Computed values

With DFT-r2SCAN, we obtain for CaZrO$_3$ (Cm, no. 8) (biaxially strained by -0.8% in the (010) plane) a computed direct gap E$_g$,dir of 3.697 eV.
With HSE06@PBE, we obtain for Al2PAs (P3m1) (+0.75% biaxial strain in the (0001) plane) a computed direct gap E$_g$,dir of 2.904 eV.
Calculations on In$_2$AlN$_3$ (P3m1, no. 156) with DFT-HSE06 yield a computed direct gap E$_g$,dir of 1.020 eV.
Calculations on InGaZnO4 (R3m) (+1% uniaxial strain along [11-20], other dimensions held) with PBE+D3(BJ) yield a computed direct gap E$_g$,dir of 1.033 eV. Measurements on unstrained InGaZnO4 (R-3m) find a band gap of 3.27 eV (powder, optical gap).
Calculations on Ba1 Hf2 O6 Sr1 (P4/mmm) with RPBE yield a computed direct gap E$_g$,dir of 4.072 eV.
With HSE03, we obtain for Al$_2$Se$_3$ (R3, no. 146) a computed direct gap E$_g$,dir of 1.940 eV. In the lab, Al2Se3 (defect wurtzite, P63mc) shows a band gap of 3.1 eV (300 K).
Calculations on TaO$_2$F (P4/mmm, no. 123) (uniaxially strained by +0.75% along [110]) with HSE06@PBE yield a computed direct gap E$_g$,dir of 4.321 eV. Experiment gives unstrained TaO2F (Pm-3m) an optical gap of 4.1 eV (powder, diffuse reflectance).
Calculations on LaCuOS (P4/nmm, no. 129) (biaxially strained by -2% in the (001) plane) with DFT-PBEsol yield a computed direct gap E$_g$,dir of 1.610 eV. In experiments on unstrained LaCuOS (ZrCuSiAs type, P4/nmm), the band gap is 3.1 eV (direct).
Calculations on Pb$_2$MgMoO$_6$ (Fm-3m, no. 225) with LAK yield a computed direct gap E$_g$,dir of 2.274 eV.
Calculations on ordered Al0.5In0.5GaS3 (R3) (+1.5% [11-20] uniaxial strain) with GW (G₀W₀@PBEsol) yield a computed direct gap E$_g$,dir of 2.094 eV.
With HSE06@PBE, we obtain for Mg$_2$PbZrO$_6$ (Fm-3m, no. 225) a computed direct gap E$_g$,dir of 2.152 eV.
With GW (G₀W₀@PBE), we obtain for RbLiTa$_2$O$_6$ (Pmm2, no. 25) (uniaxially strained by +2% along [100]) a computed direct gap E$_g$,dir of 3.506 eV.